DFT results

Task: estimate the DFT-LDA result for Cs2LiGaH4F2 in C2/m (+2% [001] uniaxial strain).
Answer: mean atomic volume 15 Å³ per atom

Task: estimate the DFT (PBEsol) result for CrCuTe2 in P4/mmm.
Answer: spin polarisation near the Fermi level 40.47 % and largest on-site spin moment 3.425 μ_B

Task: estimate the DFT (PBEsol) result for GeSi2N4 in Cc (-2% uniaxial strain along [001]).
Answer: strain energy per atom 5.876 meV atom⁻¹ and uniaxial stress (tension positive) -9.165 GPa

Q: What does LDA (VWN) give for NaSbS2 in R-3m?
A: The conduction-band effective mass is 0.23 m₀.

Task: estimate the DFT (PBE) result for the Pt-Cu compound PtCu2 in C2/m (using the PtNi2 cell parameters).
Answer: N(E) within ~0.2 eV of EF 0.434 states/eV per atom

Q: What does PBE+D3 give for laffittite (AgHgAsS3) (biaxial ε∥ = -1%, (001) plane)?
A: The conduction-band effective mass is 0.60 m₀.

Q: What does r2SCAN meta-GGA give for PbSrTi2O6 (lead strontium titanium oxide) in Fm-3m (remark: doubtful)?
A: The conduction-band effective mass is 0.65 m₀.

Task: estimate the HSE06@PBE result for GaAlPSb in Pm.
Answer: calculated Eg (direct) 0.798 eV

Task: estimate the r²SCAN+rVV10 result for the Hf-Ni compound Hf2Ni in I4/mcm.
Answer: N(E) within ~0.2 eV of EF 0.831 states/eV per atom

Q: What does DFT (PBE) give for Na4I3Cl in Pm-3m?
A: The heat of formation is -1.5 eV atom⁻¹.

Q: What does DFT (PBEsol) give for Sc2PbSnO6 (scandium lead tin oxide) in P4/mmm?
A: The density is 6.075 g/cm^3, the average nearest-neighbor distance is 2.151 Å, the cell length a is 4.119 Å, the lattice parameter c is 8.246 Å and the avg. NN distance at the Sc site (12 neighbors) is 2.922 Å.

Task: estimate the vdW-DF-cx result for InSe in F-43m.
Answer: mean atomic volume 35 Å³ per atom

As measured, NbN (phase not stated) has a shear modulus of 156 GPa (isotropic average). As measured, NbN (ε, hexagonal, P63/mmc) has a Young's modulus of 480 GPa.
Q: What does PET-MAD-S 1.6 (machine-learned potential) give for delta′-NbN in P63/mmc (relaxed from the NiAs structure type)?
A: The arithmetic mean of the Voigt and Reuss shear moduli is 217.2 GPa, the VRH-averaged elastic modulus E is 516.2 GPa, the C11 is 471.2 GPa, the C12 is 124.7 GPa, the C13 is 173.0 GPa and the C33 is 643.8 GPa.

Q: What does DFT-LDA give for WMoSe4 (tungsten molybdenum selenide) in P-3m1 (1.5 GPa)?
A: The mean atomic volume is 19 Å³ per atom.

As measured, FeO (Fm-3m) has an ordered moment of 4.03 μB (for Fe, for the composition Fe₀.₉₉O, at 8 K, by neutron diffraction, on a powder).
Q: What does DFT (PBEsol) give for FeO in Fm-3m (+1% biaxial strain in the (001) plane, other dimensions held)?
A: The N(E) within ~0.2 eV of EF is 0.661 states/eV per atom, the Fermi velocity averaged over the Fermi surface is 3.089 10⁵ m/s, the spin polarisation near the Fermi level is -96.90 %, the largest on-site spin moment is 3.607 μ_B, the strain energy per atom is 2.541 meV atom⁻¹ and the mean in-plane stress σ∥ (positive = tensile) is 4.418 GPa.

Q: What does DFT-LDA give for PbZnO2 in P4mm (-1.2% uniaxial strain along [110]) (remark: doubtful: it includes the strain energy of another functional's geometry)?
A: The strain energy per atom is -3.514 meV atom⁻¹.